KLiTe (P-6m2) / PET-MAD-S 1.6+D3(BJ) (machine-learned potential) / V/N: 31 Å³/atom; vs measured: KLiTe (P4/nmm): volume 30.12 Å³/atom (diffraction)
ZrWSe2Te2 (P2/m) / r2SCAN+rVV10 / lowest zone-centre optic mode frequency (negative when imaginary): 62.21 cm^-1